mullite-type Bi₂Fe₄O₉ by r²SCAN+D3 (remark: D3 may have made this false) → average volume per atom 13.4 Å3/atom [lab value: volume = 13.43 Å³/atom (diffraction)]
zinc-blende AlP (F-43m) by r²SCAN+D4 → static dielectric constant 9.4 [lab value: static permittivity = 9.8 (zincblende)]
EuIrGe₃ (I4mm) by revPBE+D3 (remark: in its own antiferromagnetic order) → magnetic moment per atom 0.00 μB/atom [lab value: saturation moment per atom = 1.4 μB (single crystal, in a saturating field, high-field magnetization)]
AgSbO3 (Fd-3m) by PBEsol → enthalpy of formation -0.99 eV/atom
NbS2Cl2 (C2/m) by HSE06 (remark: it relaxed far from the starting structure) → calculated E_gap 2.67 eV [lab value: band gap = 1.89 eV (single crystal, 298 K, indirect, optical absorption)]
HoAu3 (Pmmn) by optB86b-vdW → a-axis length 4.985 Å, lattice parameter b 6.098 Å, unit-cell parameter c 5.099 Å [lab value: a = 4.966, b = 6.06, c = 5.086 Å (diffraction, on the paper's own axes)]
LaIn3 (Pm-3m) by revPBE → average volume per atom 28.3 Å3/atom
Heusler Ni₂NbSn by revPBE → enthalpy of formation -0.18 eV/atom
NdScO3 (Pnma) by SCAN (remark: 4f levels left out) → calculated E_gap 4.95 eV [lab value: NdScO3 (Pnma): band gap = 5.52 eV (film, ellipsometry)]
marcasite-type RuSb₂ by PBE+D3 → a-axis length 5.967 Å, lattice parameter b 6.679 Å, unit-cell parameter c 3.176 Å [lab value: a = 5.951, b = 6.674, c = 3.179 Å (X-ray diffraction, on the paper's own axes)]
Sr₂SnS₃F₂ (Pnma) by r²SCANh → enthalpy of formation -2.45 eV/atom
stibnite (Sb₂S₃) by r²SCAN → shear modulus (isotropic average) 13.0 GPa, polycrystalline elastic modulus E 32.3 GPa, isotropic Poisson ratio ν 0.241, C11 20.5 GPa, C12 11.9 GPa, C13 8.4 GPa
La₂ZrS₅ (Pnma) by HSEsol → calculated minimum direct band gap 1.76 eV
γ-Ge3N4 (Fd-3m), on the r2SCAN structure by DD-r²SCANH with spin-orbit coupling → calculated minimum direct band gap 3.82 eV
scheelite-type CaMoO4 (I41/a) by revPBE → shear modulus (isotropic average) 29.2 GPa, polycrystalline elastic modulus E 75.9 GPa, isotropic Poisson ratio ν 0.300, C11 114 GPa, C12 41.0 GPa, C13 41.6 GPa [lab value: shear modulus = 39.9 GPa (powellite, single crystal, 298 K, isotropic average), Young's modulus = 103 GPa, Poisson's ratio = 0.29, C11 = 144 GPa (powellite, single crystal, 298 K), C12 = 65 GPa (powellite, single crystal, 298 K), C13 = 44.8 GPa (single crystal, 293 K)]
MnPt (P4/mmm) by OFR2 → m_spin(Mn) 3.75 μ_B [lab value: ordered moment = 4.3 μB (for Mn, atomically ordered)]
perovskite GdScO₃ by HSE06+D3 → static dielectric constant 23.0 [lab value: static permittivity = 23.8 (capacitance at room temperature)]
orthorhombic ZnSiN₂ (Pna2₁) by vdW-DF2 → average volume per atom 11.0 Å3/atom
YPtSb (F-43m) by BLYP → enthalpy of formation -1.25 eV/atom
orthorhombic InVO₄ by PBEsol → C33 142 GPa, C44 44.5 GPa, C66 34.3 GPa
2H-WSe₂ by B3LYP (remark: it relaxed far from the starting structure) → ω_max(Γ) with LO-TO splitting 302 cm-1
tetragonal Mn₂B by r²SCAN → enthalpy of formation -0.27 eV/atom [lab value: formation enthalpy = -91.6 kJ/mol, or -0.316 eV/atom (tetragonal, 298 K)]
NaSb (P2₁/c) by r²SCAN+D4 → enthalpy of formation -0.43 eV/atom [lab value: formation enthalpy = -66.2 kJ/mol]
A15 Zr₃Au (Pm-3n) by HSE06+D3 → enthalpy of formation -0.38 eV/atom
pyrite-type MnSe₂ by revTPSS → enthalpy of formation -0.34 eV/atom [lab value: formation enthalpy = -180.5 kJ/mol (single crystal, 298.15 K, recalculated from 630-760 K with estimated heat capacity, emf)]
B20 FeGe (P213) by r²SCAN → m_spin(Fe) 2.26 μ_B [lab value: ordered moment = 1 μB (for Fe)]
hexagonal Mn3Ge (P63/mmc) by revPBE+D3 → average volume per atom 11.7 Å3/atom
tetragonal MgF₂, structure relaxed at the r²SCAN level by RPA → enthalpy of formation -3.82 eV/atom [lab value: formation enthalpy = -263.8 kcal/mol (298 K)]
β-HfB₂O₅ by r²SCAN → a-axis length 4.379 Å, lattice parameter b 6.898 Å, unit-cell parameter c 8.967 Å, angle between the a and c axes 90.70 deg [lab value: a = 4.385, b = 6.906, c = 8.976 Å (X-ray diffraction, on the paper's own axes)]
tetragonal TlInSe2 (I4/mcm) by HSEsol → calculated E_gap 0.95 eV [lab value: band gap = 1.2 eV (indirect)]
haydeeite (Cu₃Mg(OH)₆Cl₂) by r²SCAN → longitudinal sound velocity 5.05 km/s, S-wave velocity VS 2.87 km/s, Debye characteristic temperature 424 K
CrBr3 (R-3) by HSE06 (remark: the highest of several in any direction) → ωLO(Γ) 318 cm-1